First-principles data

We ran HSE06 on AgSbI4 (P2/m) and found that its calculated energy band gap is 1.69 eV.

When RbNaAs2 (C2221) is calculated with r2SCAN+rVV10, the volume is 30.3 A^3/atom.

When ISbSe (Pnma, No. 62) is calculated with r2SCAN+D4, the ΔE_f is -0.36 eV per atom. In the lab, it shows a formation enthalpy of -77.31 kJ/mol (powder, 298 K, electromotive force).

When K3CdAsSe (Pmc21) is calculated with r2SCAN, the ΔE_f is -0.86 eV per atom.

When CaSe2Tl2 (R-3m, No. 166) is calculated with r2SCAN+rVV10, the effective hole mass m_h* along the direction of largest mass is 0.47 m₀, the splitting between the top two valence bands at the VBM is 1.39 eV, the closest approach in energy of the next band to the lowest conduction band in the vicinity of the CBM is 0.43 eV, the minimum splitting between the top two valence bands near the VBM is 1.29 eV, the energy of the lowest opposite-spin conduction state above the conduction band minimum is 0.00 eV and the abs(E_v↑ − E_v↓) is 0.00 eV.

When Sc3Ir3SnP2 (P-6) is calculated with r2SCAN, the calculated energy band gap is 0.00 eV.

We ran r2SCAN+rVV10 on B4BeLiN5 (C2/c, No. 15) and found that its volume is 9.2 A^3/atom.

When PrPd2Hg4Tl3 (Amm2) is calculated with PBEsol, the mean linear thermal expansion coefficient at 300 K (full QHA, PBEsol) is 29.1 ppm/°C and the fraction of the positive contribution to thermal expansion canceled by modes with negative Grüneisen parameters at 300 K (PBEsol) is 0.0 %.

When Nd4N3S (Pm-3m) is calculated with r2SCAN+rVV10, the volume is 18.8 A^3/atom.

We ran r2SCAN on Au2BiHgTl2 (R3m, No. 160) and found that its ΔE_f is -0.01 eV per atom.

When B2H8Sr (R-3, No. 148) is calculated with r2SCAN, the ΔE_f is -0.43 eV per atom.

We ran r2SCAN with spin-orbit coupling on RbHf2AsS3 (Cm) and found that its fraction of the CBM spin texture along a single axis (r2SCAN) is 100 %, its conduction-band-edge spin splitting calculated with r²SCAN is 7 meV, its r²SCAN VB-edge uniaxial spin fraction is 99 %, its r2SCAN spin splitting at the valence band maximum is 20 meV and its α_R (CBM, r2SCAN) is 0.39 eV Å.

When B2CsO6Ta (Cm, No. 8) is calculated with r2SCANh, the volume is 14.6 A^3/atom. As measured, B2CsO6Ta (Pmn21) has a volume of 14.41 Å³/atom (diffraction).

We ran r2SCAN on Cd3(BO3)2 (C2/m) and found that its effective hole mass m_h* along the direction of largest mass is 11.69 m₀, its splitting between the top two valence bands at the VBM is 0.49 eV, its closest approach in energy of the next band to the lowest conduction band in the vicinity of the CBM is 3.36 eV and its minimum splitting between the top two valence bands near the VBM is 0.37 eV.

We ran r2SCAN+rVV10 on Cs2LiPdI5 (P4/mmm) and found that its net magnetization is 0.00 μB per atom.

When Ba3GeS5 (Pnma, No. 62) is calculated with r2SCAN+rVV10 with independent particles and HSE06's gap, where absorption reaches 1 per μm (remark: by direct transitions alone, 0.17 eV above the indirect gap), the photon energy at α = 1 × 10⁴ cm⁻¹ is 3.34 eV.